Computed values

AlMn<sub>2</sub>GdAs [I4mm]; GGA-PBEsol; net magnetic moment 2.17 μB/atom
Ru<sub>2</sub>SrBaO<sub>6</sub> [Imm2], at 20 GPa; rev-vdW-DF2; net magnetic moment 0.24 μB/atom
AuCrTe2 [P-3m1], -2% biaxial strain in the (11-20) plane; GGA-PBE; net magnetic moment 0.80 μB/atom
alpha-MoCl3 [C2/m], -2.4% biaxial strain in the (001) plane; HSE06@PBE; net magnetic moment 0.00 μB/atom
B2 ZnMn, -1.6% biaxial strain in the (001) plane; r²SCAN; net magnetic moment 0.00 μB/atom
3R-NiAgO<sub>2</sub> [R-3m], -2.4% uniaxial strain along [11-20], other dimensions held; GGA-PBE; net magnetic moment 0.23 μB/atom
CuCo [P-6m2], +2% uniaxial strain along [11-20], other dimensions held; r²SCAN; net magnetic moment 0.91 μB/atom
FePt [Pm-3m]; r²SCAN (remark: not the ground state); net magnetic moment 1.80 μB/atom; vs expt.: FePt (P4/mmm): saturation moment per atom 1.7 μB (magnetization)